First-principles data

Experimentally, VTe (P63/mmc) has a volume of 20.61 Å³/atom (diffraction). With WC, we obtain for VTe (space group Cmcm) (remark: doubtful: it relaxed to a cell whose proportions differ from the given one's by over 8%) an atomic volume of 22 Å³ per atom.
With PBEsol, we obtain for Sr₂CeWS₆ (space group P4/mmm) (at p = 8 GPa) an atomic volume of 22 Å³ per atom.
With r²SCAN, we obtain for lutetium(III) fluoride (space group P-3m1) (-2.4% [0001] uniaxial strain) an atomic volume of 14 Å³ per atom.
With rev-vdW-DF2, we obtain for PbFeCO2 (space group P4/mmm) an atomic volume of 12 Å³ per atom.
With vdW-DF-C09, we obtain for ZrWMo (space group Imma) (biaxially strained by +1% in the (001) plane) an atomic volume of 18 Å³ per atom.
With PBE, we obtain for TaVS5 (space group Pm) (at 3 GPa) an atomic volume of 20 Å³ per atom.
With r²SCAN, we obtain for HfZrTi₂Si₄ (space group Pmmm) (at p = 10 GPa) an atomic volume of 15 Å³ per atom.
With MACE-MPA-0 (machine-learned potential), we obtain for Rb₂Pd₃Te₄ (space group Fddd) (+2% [100] uniaxial strain) an atomic volume of 32 Å³ per atom.
Calculations on Eu4Ag3InAs4 (space group P-6m2) with MACE-MPA-0 (machine-learned potential) yield an atomic volume of 25 Å³ per atom.
Experiment gives CdS (F-43m) a volume of 24.81 Å³/atom (diffraction). Calculations on zinc-blende cadmium monosulfide with LDA yield an atomic volume of 24 Å³ per atom.
Calculations on Er₃NiB₅P₂ (space group Cmcm) with PBE yield an atomic volume of 13 Å³ per atom.
With PET-OMat-S (machine-learned potential), we obtain for filled skutterudite CeFe4P12 (space group Im-3) an atomic volume of 14 Å³ per atom.
Calculations on NbWS₄ (space group Cm) (-3% [010] uniaxial strain) with GFN1-xTB (tight binding) yield an atomic volume of 16 Å³ per atom.
Experiment gives SiC (R3m) a volume of 10.33 Å³/atom (diffraction). With PBE, we obtain for carborundum (space group P6₃mc) (P63mc configuration 1 prior to optimization) an atomic volume of 10 Å³ per atom.
Measurements on unstrained ZrN (Fm-3m) find a volume of 11.99 Å³/atom (diffraction). With r²SCAN, we obtain for B1 zirconium(III) nitride (+3% [001] uniaxial strain) an atomic volume of 12 Å³ per atom.
Calculations on Si₃C₅ (space group P-43m) with GFN1-xTB (tight binding) yield an atomic volume of 10 Å³ per atom.
With PBE, we obtain for Ti₃Se₂O₄ (space group C2) (biaxially strained by -3% in the (001) plane) an atomic volume of 24 Å³ per atom.
With PET-MAD-S 1.6 (machine-learned potential), we obtain for Ta₃VS₁₀ (space group P-4) an atomic volume of 23 Å³ per atom.
In experiments on Te (P3121), the volume is 34.00 Å³/atom (diffraction). Calculations on trigonal Te (space group P3121) with r2SCAN+D4 yield an atomic volume of 35 Å³ per atom.
Calculations on MoC2 (space group P6222) with r²SCAN yield an atomic volume of 9 Å³ per atom.
With PET-OMat-S (machine-learned potential), we obtain for InGa₃AlP₅ (space group R3m) (biaxially strained by +2.25% in the (0001) plane) an atomic volume of 23 Å³ per atom.
Calculations on GeSi₇ (space group R3) (biaxially strained by -3% in the (0001) plane) with GFN1-xTB (tight binding) yield an atomic volume of 20 Å³ per atom.
Experiment gives Cu3Sn (Cmcm) a volume of 14.29 Å³/atom (293 K, diffraction). With PW91, we obtain for D03 Cu₃Sn an atomic volume of 15 Å³ per atom.
With PBEsol, we obtain for stannite-type copper manganese tin sulfide an atomic volume of 20 Å³ per atom.